When HgLa [Pm-3m] (with the lattice vectors of LaZn) is calculated with PBEsol (remark: without LO-TO splitting), the top optical phonon is 108 cm-1.
When Hg4SSeTe2 [P-42m] is calculated with PBEsol (remark: without LO-TO splitting), the top optical phonon is 225 cm-1.
We ran SevenNet-l3i5 (machine-learned potential) on AlBN2 [R3m] (remark: without LO-TO splitting) and found that its top optical phonon is 965 cm-1.
We ran SevenNet-0 (machine-learned potential) on ZrHf2CN2 [C2] (remark: without LO-TO splitting) and found that its top optical phonon is 612 cm-1.
We ran PBE on CsSn4As3 [P4/mmm] (remark: without LO-TO splitting) and found that its top optical phonon is 146 cm-1.
We ran MACE-MPA-0 (machine-learned potential) on Y2Tl2S3O [Pm] (remark: without LO-TO splitting) and found that its top optical phonon is 416 cm-1.
Experimentally, BaTiO3 (tetragonal perovskite, P4mm) at ambient pressure has a highest zone-centre phonon of 520 cm⁻¹ (powder, 300 K, Raman spectroscopy). When tetragonal BaTiO3 [P4mm] (at 2 GPa) is calculated with PET-OMAD-S (machine-learned potential) (remark: without LO-TO splitting), the top optical phonon is 506 cm-1.
When CoPt [P63/mmc] is calculated with EAM (force field) (remark: without LO-TO splitting), the top optical phonon is 254 cm-1.
We ran SevenNet-0+D3(BJ) (machine-learned potential) on Nb4Na2O11 [C2/m] (remark: without LO-TO splitting) and found that its top optical phonon is 946 cm-1.
When CuCo5Te8 [F-43m] is calculated with PET-OMat-S (machine-learned potential) (remark: without LO-TO splitting), the top optical phonon is 234 cm-1.
We ran PBE+D3(BJ) on TiS2 (titanium disulphide) [P-3m1] (remark: without LO-TO splitting) and found that its top optical phonon is 381 cm-1.
We ran PBEsol on CsPbCl3 (caesium lead chloride) [R3m] (remark: without LO-TO splitting) and found that its top optical phonon is 140 cm-1.
We ran PBEsol on LaYS3 (lanthanum yttrium sulfide) [P3m1] (uniaxially strained by +1% along [11-20]) (remark: without LO-TO splitting) and found that its top optical phonon is 289 cm-1.
We ran PBE on In3ScN4 [Pm-3m] (+2.4% [111] uniaxial strain, lateral dimensions fixed) (remark: without LO-TO splitting) and found that its top optical phonon is 453 cm-1.
We ran PET-OMat-S (machine-learned potential) on CoNiCu [P3m1] (remark: without LO-TO splitting) and found that its top optical phonon is 267 cm-1.
We ran PET-OMat-S (machine-learned potential) on GaInSb2 [P3m1] (at a pressure of 0.5 GPa) (remark: without LO-TO splitting) and found that its top optical phonon is 193 cm-1.